Within DFT (PBEsol), hexagonal Ti2ZrMoN4 (#187) is found to have a density of electronic states g(E) within roughly 0.2 eV on either side of the Fermi level of 0.761 states/eV per atom, a Hill shear modulus of 153.2 GPa, a Young's modulus (Voigt–Reuss–Hill average) of 390.1 GPa, a C11 of 465.0 GPa, a C12 of 176.4 GPa and a C13 of 177.3 GPa. rhombohedral hafnium diselenide (HfSe2) (#166) (at 4 GPa) was studied in sX-LDA, where its computed Eg equals 0.16 eV. Experimentally, HfSe2 (P-3m1) at ambient pressure has a band gap of 1.1 eV. trigonal SrMgS2O8 (#164) was studied in r²SCAN+rVV10, where its ΔEf equals -2.33 eV per atom. Within v2-sregTM, orthorhombic HfNbCSi (#31) is found to have a computed Eg of 0.00 eV. Within rev-vdW-DF2, 3R-tungsten disulfide (+4.5% shear strain between [1-100] and [11-20]) is found to have a strain-induced change in total energy of 10.72 meV per atom and a stress in shear of 4.229 GPa. Within SevenNet-l3i5 (machine-learned potential), hexagonal CuAl2Si (#194) (remark: doubtful: it relaxed to a cell whose proportions differ from the given one's by over 8%) is found to have a lowest zone-centre optic mode frequency (negative when imaginary) of -110.5 cm⁻¹. Within DFT (r2SCAN), NaLiCdTiO4 (I-4) (+3% biaxial strain in the (001) plane, other dimensions held) is found to have an εs of 8.6. Within hybrid DFT (HSE06), hexagonal Zr3Cu4Si2 (#189) is found to have a ΔEf of -0.57 eV per atom. ZrAgGa (I4mm) was studied in DFT (r2SCAN), where its cell volume per atom equals 18.1 Å³/atom. Within DFT (PBEsol), orthorhombic InGa2Sb3 (#36) is found to have a θD from elastic constants of 227.2 K. Within DFT (LDA), A15 Nb3Sn (Pm-3n) (-1.6% uniaxial strain along [001]) is found to have a density of electronic states g(E) within roughly 0.2 eV on either side of the Fermi level of 1.349 states/eV per atom. Within hybrid DFT (HSE06), Ti6InSn (P-6m2) is found to have a computed Eg of 0.00 eV. orthorhombic dicalcium silicate (Ca2SiO4) (#55) was studied in DFT (PBEsol), where its ΔEf equals -2.91 eV per atom. Experiment gives Ca2SiO4 (β, P21/c) a formation enthalpy of -2252 kJ/mol (298 K). Within vdW-DF3-opt1, GeSb2S2Te2 (R3m) is found to have a cell volume per atom of 26.5 Å³/atom. Within WC, tetragonal Al8In (#139) is found to have a computed Eg of 0.00 eV. Within SOGGA, MoAl4 (I4/m) is found to have a density of electronic states g(E) within roughly 0.2 eV on either side of the Fermi level of 0.514 states/eV per atom. rhombohedral barium hexafluoroplumbate (BaPbF6) (#166) (on the lattice of BaMoF6) was studied in MACE-MPA-0 (machine-learned potential) (remark: without LO-TO splitting), where its ω_max(Γ) equals 502 cm⁻¹. tetragonal La2Rh4NiPdB2 (#139) was studied in optB86b-vdW, where its density of electronic states g(E) within roughly 0.2 eV on either side of the Fermi level equals 0.181 states/eV per atom. orthorhombic KLiO (#64) was studied in GW (G0W0 from PBEsol), where its computed minimum vertical band gap equals 4.601 eV. Within r²SCAN+D3(BJ), IBrCl2 (P-1) (at 2 GPa) is found to have a lowest zone-centre optic mode frequency (negative when imaginary) of 53.73 cm⁻¹. trigonal LiYAl4 (#164) was studied in PET-OMat-S (machine-learned potential), where its ΔEf equals -0.30 eV per atom. Within DFT (r2SCAN), monoclinic ZnSiPSb (#9) (-0.75% biaxial strain in the (001) plane) is found to have a cell volume per atom of 22.6 Å³/atom. Within hybrid DFT (HSE06), MnRh2Al3 (P4/mmm) (-1.5% biaxial strain in the (001) plane) is found to have a density of electronic states g(E) within roughly 0.2 eV on either side of the Fermi level of 0.245 states/eV per atom, a degree of spin polarisation around EF of -43.36 %, a maximum site-projected spin moment of 3.631 μB, a strain-induced change in total energy of 4.669 meV per atom and an average in-plane normal stress (+ tensile, − compressive) of -3.542 GPa. Within rVV10, ZrTiTe4 (C2/m) (+2.4% uniaxial strain along [100], other dimensions held) is found to have a mean nearest-neighbour distance of 2.852 Å, a minimum first-shell distance around Zr of 2.917 Å and a longest Zr bond length in the first coordination shell of 2.924 Å. Within optB88-vdW, cubic ScNiPdIn (#216) is found to have a ΔEf of -0.63 eV per atom. Within PET-OMAD-S (machine-learned potential), tetragonal Mg2AuAg (#123) is found to have a Hill shear modulus of 30.33 GPa, a Young's modulus (Voigt–Reuss–Hill average) of 80.38 GPa, a ΔE relative to Fm-3m of 9.61 meV per atom, a Poisson's ratio (Voigt–Reuss–Hill average) of 0.325, a speed of sound (longitudinal, polycrystalline) of 3.727 km s⁻¹ and a transverse elastic wave velocity in the polycrystal of 1.897 km s⁻¹. trigonal NbSn3S8 (#164) was studied in LDA (VWN) (remark: doubtful: it includes the strain energy of another functional's geometry), where its mixing enthalpy with respect to P-3m1 SnS2 and P-3m1 NbS2 equals 72.75 meV per atom. Within vdW-DF2, rhombohedral ZnAl4P4S (#160) is found to have a computed Eg of 2.08 eV. Within DFT (r2SCAN), orthorhombic KTlGeCl5Br (#44) is found to have an effective mass of electrons of 0.46 m₀. Within PET-OMat-S (machine-learned potential), trigonal Al2B6N5P3 (#156) is found to have a C44 of 116.3 GPa, a Poisson's ratio (Voigt–Reuss–Hill average) of 0.229, a speed of sound (longitudinal, polycrystalline) of 10.99 km s⁻¹, a transverse elastic wave velocity in the polycrystal of 6.521 km s⁻¹ and a θD from elastic constants of 1020 K. Within DFT (r2SCAN), monoclinic RbTlCuAuI4 (#5) (+1% uniaxial strain along [100]) (remark: without LO-TO splitting) is found to have an ω_max(Γ) of 243 cm⁻¹. Within DFT (PBEsol), tetragonal Hf3ZrRh2 (#123) is found to have a bulk modulus B0 of 150 GPa.